At the PBEsol+SOC level, orthorhombic NiGe (Pnma) (+1.12% shear strain between [001] and [010]) (remark: doubtful: the k-mesh, or the interpolation on it, may be too coarse) shows a DOS within ~0.2 eV of E$_{F}$ of 0.303 states/eV per atom. According to PBEsol, Nb (Im$\bar{3}$m) has a DOS within ~0.2 eV of E$_{F}$ of 1.468 states/eV per atom, an average band velocity magnitude at E$_{F}$ of 5.766 10⁵ m/s, a G$_{VRH}$ of 30.57 GPa, a polycrystalline Young's modulus (Hill) of 86.86 GPa, a C11 of 264.5 GPa and a C12 of 142.4 GPa. As measured, it has a shear modulus of 37.7 GPa, a Young's modulus of 103 GPa, a C11 of 246 GPa (cubic, single crystal, 298 K) and a C12 of 134.5 GPa (bcc, single crystal, 300 K). According to PBE, D03 AlFe$_{3}$ has a DOS within ~0.2 eV of E$_{F}$ of 0.889 states/eV per atom, an average band velocity magnitude at E$_{F}$ of 2.598 10⁵ m/s, a spin polarization P close to the Fermi level of -51.70 % and a maximum site-projected spin moment of 2.453 Bohr magnetons. Experimentally, it has an ordered moment of 2.18 μB (DO3, for Fe, 300 K, Fe_II site, spin moment, corrected to perfect atomic order). At the PBEsol level, Co4Al3Si (R3) (-0.8% biaxial strain in the (0001) plane) shows a DOS within ~0.2 eV of E$_{F}$ of 0.807 states/eV per atom and a maximum site-projected spin moment of 0.000 Bohr magnetons. At the AM05 level, Mn$_{2}$PtPd (F$\bar{4}$3m) (remark: not the ground state) shows a DOS within ~0.2 eV of E$_{F}$ of 1.114 states/eV per atom, an average band velocity magnitude at E$_{F}$ of 2.989 10⁵ m/s, a spin polarization P close to the Fermi level of -17.50 % and a maximum site-projected spin moment of 3.609 Bohr magnetons. Measurements on Mn2PtPd (L1_0 (CuAu-I type), Pt/Pd disordered, P4/mmm) find an ordered moment of 4.093 μB (for Mn, 296 K, neutron powder diffraction). According to PBEsol, SrAg2ZrSn2 (R3m) (-1.6% biaxial strain in the (0001) plane) has a DOS within ~0.2 eV of E$_{F}$ of 0.206 states/eV per atom, a total energy per atom referenced to zero strain of 5.292 meV atom⁻¹ and a mean biaxial stress (tension positive) of -2.147 GPa. According to PBEsol, Pb3GeSn2 (Imm2) has a DOS within ~0.2 eV of E$_{F}$ of 0.234 states/eV per atom. At the SCAN level, SnAuIn$_{2}$ (P3m1) shows a DOS within ~0.2 eV of E$_{F}$ of 0.454 states/eV per atom. According to AM05, AlNb$_{4}$N$_{5}$ (C2/m) (-3% biaxial strain in the (100) plane, other dimensions held) has a DOS within ~0.2 eV of E$_{F}$ of 0.328 states/eV per atom. At the revTPSS level, β-brass (CuZn) (Pm-3m) (-3.6% biaxial strain in the (110) plane, other dimensions held) shows a DOS within ~0.2 eV of E$_{F}$ of 0.234 states/eV per atom and an average band velocity magnitude at E$_{F}$ of 13.17 10⁵ m/s. At the GFN1-xTB (tight binding) level, ordered Ge$_{0.5}$Si$_{1.5}$C$_{3}$ (Cm) (+1% biaxial strain in the (001) plane) (remark: doubtful: it relaxed to a cell whose proportions differ from the given one's by over 8%) shows a DOS within ~0.2 eV of E$_{F}$ of 0.349 states/eV per atom, a total energy per atom referenced to zero strain of 1.372 meV atom⁻¹ and a mean biaxial stress (tension positive) of 2.165 GPa. At the AM05 level, hcp Ru (P63/mmc) shows a DOS within ~0.2 eV of E$_{F}$ of 0.824 states/eV per atom. According to PBE, AlGa$_{3}$Ni$_{2}$La$_{2}$ (Amm2) has a DOS within ~0.2 eV of E$_{F}$ of 0.689 states/eV per atom. According to WC, Hf4ZrN5 (I4/mmm) has a DOS within ~0.2 eV of E$_{F}$ of 0.305 states/eV per atom. At the PBEsol level, rock-salt CdTe (Fm$\bar{3}$m) shows a DOS within ~0.2 eV of E$_{F}$ of 0.438 states/eV per atom and an average band velocity magnitude at E$_{F}$ of 5.802 10⁵ m/s. According to PBE, ordered Ga0.5Al0.25In0.25As0.75Sb0.25 (Pmm2) has a DOS within ~0.2 eV of E$_{F}$ of 0.011 states/eV per atom.